Calculations on PmHO (R-3m) with vdW-DF3-opt2 yield a cell volume per atom of 14.1 Å³ per atom.
Calculations on Bi12CoTa3O28 (P1) with r²SCAN yield a cell volume per atom of 14.5 Å³ per atom.
With r²SCAN, we obtain for Tc2Fe3Al4 (P-3m1) a cell volume per atom of 13.3 Å³ per atom.
Calculations on Ca11Al14O32 (C2) with r²SCAN yield a cell volume per atom of 15.1 Å³ per atom.
In the lab, BaSiF6 (R-3m) shows a volume of 13.08 Å³/atom (diffraction). Calculations on BaSiF6 (barium silicofluoride) (F-43m) with r²SCAN yield a cell volume per atom of 15.8 Å³ per atom.
Calculations on Ti36F (P-3m1) (treated as non-magnetic) with r²SCAN yield a cell volume per atom of 17.0 Å³ per atom.
With r2SCANh, we obtain for Be16Ge15CAs32 (P-4) a cell volume per atom of 19.3 Å³ per atom.
With r²SCAN, we obtain for PuPd2Si2 (I4/mmm) a cell volume per atom of 17.3 Å³ per atom.
Experiment gives PbWO4 (I41/a) a volume of 15.04 Å³/atom (290 K, diffraction). Calculations on scheelite-type lead(II) tungstate with r²SCAN yield a cell volume per atom of 15.1 Å³ per atom.
Calculations on Hf15AuC8N8 (P1) with r²SCAN yield a cell volume per atom of 12.2 Å³ per atom.
Calculations on ScZr3N (Pmn21) with r²SCAN yield a cell volume per atom of 19.5 Å³ per atom.
Experiment gives Sr5Mn5O13 (P4/m) a volume of 12.29 Å³/atom (293 K, diffraction). Calculations on Sr5Mn5O13 (P4/m) with r2SCAN+rVV10 yield a cell volume per atom of 12.1 Å³ per atom.
Calculations on ZnHf4N3 (P63/mmc) with r²SCAN yield a cell volume per atom of 13.5 Å³ per atom.
With r2SCANh, we obtain for TiCd8Sn4Ge3P16 (I-4) a cell volume per atom of 23.9 Å³ per atom.
With HSE06+D3, we obtain for HgCd4S5 (I-4) a cell volume per atom of 24.6 Å³ per atom.
In the lab, Tl2S (R3) shows a volume of 28.91 Å³/atom (diffraction). With r2SCAN+rVV10, we obtain for Tl2S (thallous sulfide) (R-3m) (treated as non-magnetic) a cell volume per atom of 30.0 Å³ per atom.
Calculations on Ag8InGa7O16 (P1) with r2SCANh yield a cell volume per atom of 13.8 Å³ per atom.
Experiment gives NaInW2O8 (P2/c) a volume of 12.27 Å³/atom (diffraction). With r2SCAN+rVV10, we obtain for NaInW2O8 (sodium indium double tungstate) (P2/c) a cell volume per atom of 12.2 Å³ per atom.
Calculations on TaNb8Mo7O32 (Fmmm) with r2SCAN+U yield a cell volume per atom of 11.9 Å³ per atom.
With r2SCAN+U, we obtain for MnW12Mo11O48 (Cmmm) a cell volume per atom of 11.7 Å³ per atom.
As measured, SrMoO4 (I41/a) has a volume of 14.71 Å³/atom (diffraction). Calculations on tetragonal strontium molybdate(VI) with HSE yield a cell volume per atom of 14.8 Å³ per atom.
With r²SCAN, we obtain for LiMgAlSe3 (Cm) a cell volume per atom of 24.2 Å³ per atom.
With r²SCAN, we obtain for AgZn7Hf8F48 (P-1) a cell volume per atom of 14.6 Å³ per atom.
In experiments on Yb2MgS4 (Fd-3m), the volume is 23.49 Å³/atom (diffraction). Calculations on Yb2MgS4 (Fd-3m) with r2SCAN+rVV10 yield a cell volume per atom of 23.6 Å³ per atom.
Calculations on Th5Pd2 (C2/c) with r²SCAN yield a cell volume per atom of 28.7 Å³ per atom.
With r²SCAN, we obtain for BaMg2GaSi (I4mm) a cell volume per atom of 24.8 Å³ per atom.
With r²SCAN, we obtain for BaPt5Ge12 (C2/m) a cell volume per atom of 19.1 Å³ per atom.
Calculations on Zr8Ge7MoO32 (I-4) with GGA-PBEsol yield a cell volume per atom of 10.5 Å³ per atom.
Measurements on Ca3WO6 (P21/c) find a volume of 12.91 Å³/atom (diffraction). With r2SCAN+rVV10, we obtain for Ca3WO6 (tricalcium tungstate) (P21/c) a cell volume per atom of 12.7 Å³ per atom.
With LDA, we obtain for ScRh4In3 (I4/mmm) a cell volume per atom of 15.7 Å³ per atom.
Calculations on Sc3SnTe2 (Immm) with r2SCAN+rVV10 yield a cell volume per atom of 25.3 Å³ per atom.
With r2SCANh, we obtain for Mg24GaAl15N32 (P1) a cell volume per atom of 10.7 Å³ per atom.